First-principles data

When NaSbV4O12 (space group P-1) is calculated with vdW-DF-cx (remark: doubtful: it includes the strain energy of another functional's geometry), the formation energy per atom is -2.33 eV atom⁻¹. When Ag3AsS4 (space group Pmn21) (at 1.5 GPa) is calculated with DFT-PBEsol, the cell volume per atom is 20.8 Å³/atom. Experimentally, Ag3AsS4 (Pmn21) at ambient pressure has a volume of 22.33 Å³/atom (diffraction).